Simulation summary

We ran r²SCAN on CsAs in P6₃/mmc and found that its E_f is -0.53 eV/atom.

We ran r²SCAN+D4 on BiIBrCl in Pnma and found that its E_f is -0.81 eV/atom.

We ran r²SCAN+rVV10 on GeSbAsSe₄ in R3m and found that its E_f is -0.17 eV/atom.

In experiments on NiBi3 (Pnma), the formation enthalpy is -8.001 kJ/mol (298.15 K, solution calorimetry in liquid Bi). We ran r²SCAN on NiBi₃ in Pnma and found that its E_f is 0.03 eV/atom.

We ran r²SCAN on Ba2Sr2Ti3GeO12 in Pn-3m and found that its E_f is -3.17 eV/atom.

We ran r²SCAN on Na2Ra in I4/mmm and found that its E_f is 0.02 eV/atom.

We ran BEEF-vdW on ordered Sr₁.₅Ca₁.₅C₃S in P2₁ and found that its E_f is -0.72 eV/atom.

We ran r²SCAN+rVV10 on WSb2O6 in Pc and found that its E_f is -1.87 eV/atom.

When K2TeCl4 in P4/mmm is calculated with r²SCAN, the E_f is -1.52 eV/atom.

When KCu₂TaS₄ in Ama2 is calculated with r²SCAN, the E_f is -1.01 eV/atom.

When LaPdSb in P63mc is calculated with PBEsol, the E_f is -1.14 eV/atom.

When Tl4HgI6 in P4/mnc is calculated with r²SCAN+rVV10, the E_f is -0.64 eV/atom.

We ran r²SCAN on KPtGe in Pnma and found that its E_f is -0.31 eV/atom.

We ran r²SCAN on Pt₂CuIn in I4/mmm and found that its E_f is -0.44 eV/atom.

We ran r²SCAN on RbTiO₂(OH) in Pm and found that its E_f is -2.40 eV/atom.

When SrSnN₂ in R3̄m is calculated with r²SCAN+rVV10, the E_f is -0.51 eV/atom.

When TaNS in R-3m is calculated with r²SCAN, the E_f is -1.23 eV/atom.

When NaMg₄AlP₄ in C2/m is calculated with LAK, the E_f is -0.75 eV/atom.

We ran r²SCAN on NaBaPtH₅ in Imm2 and found that its E_f is -0.55 eV/atom.

We ran optB86b-vdW on CsHgSb in P63/mmc and found that its E_f is -0.41 eV/atom.

We ran r²SCAN on Mn₂FeB₄ in Immm and found that its E_f is -0.28 eV/atom.

When ZnP2 (phase not stated) is measured, the formation enthalpy is -101.7 kJ/mol (298 K). When zinc diphosphide in I4₁22 is calculated with r²SCAN+rVV10, the E_f is -0.22 eV/atom.

We ran HSE06 on Li₂Mg₄O₅ in P3̄m1 and found that its E_f is -2.53 eV/atom.

We ran r²SCAN on Cu9P4 in Pm-3m and found that its E_f is -0.07 eV/atom.

When Ba₃TiO₅ in I4/mcm is calculated with r²SCAN+rVV10, the E_f is -3.24 eV/atom.

When RbCu₃S₂ in P3̄m1 is calculated with r²SCAN+rVV10, the E_f is -0.57 eV/atom.

We ran r²SCAN+rVV10 on K₂NiTe₂ in Immm and found that its E_f is -0.78 eV/atom.

We ran r²SCAN on BaOsB in P4/nmm and found that its E_f is -0.21 eV/atom.

We ran r²SCAN+rVV10 on Ba7PbCl16 in Pm and found that its E_f is -2.83 eV/atom.

We ran r²SCAN+rVV10 on rubidium tetrafluoridobromate(III) in I4/mcm and found that its E_f is -1.77 eV/atom.

When TlBiO2 in R-3m is calculated with r²SCAN, the E_f is -0.90 eV/atom.

When MoNiP in P-62m is calculated with r²SCAN, the E_f is -0.58 eV/atom.